[PET-OMat-S (machine-learned potential)] GaAl2AsSb2 [Imm2, no. 44]: G_VRH = 31.04 GPa, E_VRH = 77.38 GPa, VRH Poisson's ratio = 0.246, estimated Vickers hardness (empirical correlation) = 4.687 GPa, polycrystalline P-wave velocity = 4.588 km s⁻¹, aggregate shear-wave velocity V_S = 2.662 km s⁻¹
[DFT (PBE)] ordered Ta1.5Nb1.5Ge [R32, no. 155]: mean density of states in a window of roughly ±0.2 eV centred on E_F = 1.214 states/eV per atom
[r2SCAN meta-GGA] cinnabar (HgS) [P3221], -1% biaxial strain in the (0001) plane: electron effective mass = 0.54 m₀ [experimental value: unstrained HgS (β, F-43m): electron mass 0.028 m_e]
[Tersoff (force field)] alpha-quartz SiO2, +1.2% biaxial strain parallel to (0001): E(ε) − E(0) = 1.290 meV per atom, average in-plane stress (tensile positive) = 1.260 GPa
[vdW-DF-cx] ordered In0.5Ga0.5Se [P63mc, no. 186]: cell volume per atom = 26.8 A^3/atom
[DFT (PBEsol)] Sr2AlTaO6 [P4/mmm, no. 123]: cell volume per atom = 12.0 A^3/atom
[DFT (PBE)] Pb2SSe [Pmmn]: lowest Γ-point phonon frequency excluding acoustic modes (imaginary reported as negative) = -31.63 cm^-1
[HSE06 hybrid DFT] ordered Zr0.5Ti0.5O2 [Cmmm, no. 65], uniaxial strain ∥ [001]: -1.5%: computed bandgap = 3.60 eV [experimental value: unstrained Zr0.5Ti0.5O2 (alloy, Pbcn): band gap 3.65 eV (diffuse reflectance at room temperature)]
[WC] Al3As2Sb [P3m1, no. 156], +1% biaxial strain parallel to (0001) (remark: doubtful: the gap is so narrow that the bands may be inverted): m_h* (harmonic average over directions) = 0.263 m₀
[DFT-LDA] rocksalt ZnO: G_VRH = 75.34 GPa, E_VRH = 201.6 GPa, elastic stiffness constant C12 = 168.0 GPa, elastic stiffness constant C44 = 88.42 GPa, aggregate shear-wave velocity V_S = 3.243 km s⁻¹ [experimental value: ZnO (wurtzite, P63mc): shear modulus 43 GPa (single crystal, average computed from measured stiffnesses), Young's modulus 124 GPa, transverse speed of sound 2.833 km/s (single crystal, 293 K, Hill average from single-crystal constants, ultrasonic pulse)]
[CHGNet 0.3.0 (machine-learned potential)] CuGe3Te4 [Cmmm, no. 65], uniaxial strain ∥ [001]: +0.8%: E(ε) − E(0) = 0.102 meV per atom, uniaxial stress σ (positive in tension) = 0.163 GPa
[optB86b-vdW] TaNb2VO10 [Pm, no. 6] (remark: doubtful: it includes the strain energy of another functional's geometry): formation energy per atom = -2.78 eV per atom
[r2SCAN meta-GGA] cubic In2Ge2O7, +1.2% biaxial strain parallel to (001) (remark: doubtful): m_h* (harmonic average over directions) = 1.782 m₀
[DFT-LDA] lithium niobate-type TiFeO3, +1.5% biaxial strain parallel to (0001): net magnetic moment μ = 0.80 μB/atom
[PET-OMat-S (machine-learned potential)] orthorhombic LaYO3 [Pnma]: cell volume per atom = 15.5 A^3/atom
[DFT-LDA] ordered Ca3Si0.5Ge0.5O [Imm2, no. 44] (remark: doubtful: it includes the strain energy of another functional's geometry): formation energy per atom = -1.70 eV per atom